Calculated properties

| Compound | Space group | Case | Theory | Remark | Result | observed |
|---|---|---|---|---|---|---|
| Fe5O8 | C2/m | - | r²SCAN | - | net magnetic moment μ 0.15 μB/atom | - |
| BaFeAlO4 | Pm | - | r2SCAN+U | - | largest local moment 3.73 μ_B; saturation magnetisation μ_0M_s 0.00 T; FM stabilisation energy against the most favourable competing order -101 meV per magnetic atom | - |
| Cs4NiFe3O8 | P-4 | - | r²SCAN | - | calculated minimum vertical gap between the valence and conduction bands 1.33 eV | - |
| RbBe4Sb3 | R-3m | - | r²SCAN | - | V/N 22.6 Å³/atom | - |
| NaFe2O2N | Cc | - | r²SCAN | - | enthalpy of formation -1.19 eV atom⁻¹ | - |
| NaZn4Sb3 | P63/mmc | - | r2SCAN+rVV10 | - | V/N 24.4 Å³/atom | volume = 24.94 Å³/atom (295 K, diffraction) |
| Fe4B | P21/c | - | r²SCAN | - | net magnetic moment μ 2.00 μB/atom | Fe4B (amorphous): saturation moment per atom = 1.59 μB (4.2 K) |
| LiNiSi2 | Cmcm | - | PBE | - | theoretical density 3.87 g/cm³; formation energy ΔE_cp relative to the most competing phases -49 meV atom⁻¹; atomisation energy per atom 4.28 eV atom⁻¹; D(E_F) 0.22 per eV per atom | - |
| GdPtAs | P63/mmc | - | r²SCAN | - | enthalpy of formation -1.36 eV atom⁻¹ | - |
| GdPtAu | Pnma | - | r²SCAN | the magnetic order is undecided | largest local moment 7.06 μ_B; saturation magnetisation μ_0M_s 1.33 T; abs((N_↑ − N_↓)/(N_↑ + N_↓)) at E_F 18 %; FM stabilisation energy against the most favourable competing order 3 meV per magnetic atom | - |
| Ni5Be4P | P4/m | - | r²SCAN | - | V/N 9.2 Å³/atom | - |
| TlTh2Te6 | Immm | - | r2SCAN+rVV10 | - | V/N 35.5 Å³/atom | - |
| Na2Ti2Sb2O | I4/mmm | - | PBEsol+DMFT at 600 K with a fixed double counting | - | relative DMFT spectral weight of the magnetic ions at the poorer gap edge (taken as 0 for no gap or a gap set by a wide band) 0.0 % | - |
| NaReO3 | R-3c | - | r²SCAN | - | V/N 11.2 Å³/atom | - |
| ScTiFe4 | P63mc | - | r²SCAN | - | enthalpy of formation -0.20 eV atom⁻¹ | - |
| MnP2O6 | Ibam | - | r2SCAN+rVV10 | - | theoretical density 2.77 g/cm³; atomisation energy per atom 5.35 eV atom⁻¹ | MnP2O6 (amorphous): density = 2.92 g/cm³ (melt-quenched glass) |
| PbEuZr2O6 | Imm2 | - | r²SCAN | - | shear modulus of elasticity 74 GPa; tensile modulus 192 GPa | - |
| RbPaF6 | P-31c | - | r²SCAN | - | theoretical density 4.10 g/cm³; formation energy ΔE_cp relative to the most competing phases 33 meV atom⁻¹; atomisation energy per atom 5.38 eV atom⁻¹ | - |
| MgRh2Sn | Fm-3m | - | r²SCAN | - | V/N 15.5 Å³/atom | - |
| Cs3Cr2Br2Cl7 | Cm | - | r2SCAN+U | the magnetic order is undecided | largest local moment 2.71 μ_B; saturation magnetisation μ_0M_s 0.00 T; FM stabilisation energy against the most favourable competing order 0.0 meV per magnetic atom | - |
| Ho2OsGe2 | C2/m | - | r²SCAN | - | theoretical density 10.90 g/cm³; formation energy ΔE_cp relative to the most competing phases -4 meV atom⁻¹; D(E_F) 0.42 per eV per atom | - |
| MgZn3Te4 | I-42m | temperature: 300 | PET-OMAD, anharmonic (SCPH), on a structure that the potential relaxed and DFT didn't | - | MLIP-based SCPH lowest static phonon frequency of the superlattice at 300 K 27 1/cm; static-limit frequency of the lowest-lying mode that doubles the unit cell, from SCPH at 300 K with a machine-learned force field 36 1/cm; static frequency of the lowest Γ-point optical phonon, if polar, at 300 K from SCPH with a machine-learned potential 49 1/cm; SCPH anharmonicity score at 300 K computed with a machine-learned interatomic potential 0.26; vibrational contribution to the free energy at 300 K by SCPH with a machine-learned force field (MLFF) -46.2 meV atom⁻¹; lowest temperature of dynamical stability from SCPH with an MLIP 0.0 K | - |
| CeFe2C2 | Fddd | - | r²SCAN | - | theoretical density 8.07 g/cm³; formation energy ΔE_cp relative to the most competing phases 98 meV atom⁻¹; atomisation energy per atom 5.81 eV atom⁻¹; D(E_F) 0.92 per eV per atom | - |
| K3SbS4 | Cmc21 | - | r2SCAN+rVV10 | - | enthalpy of formation -1.08 eV atom⁻¹ | - |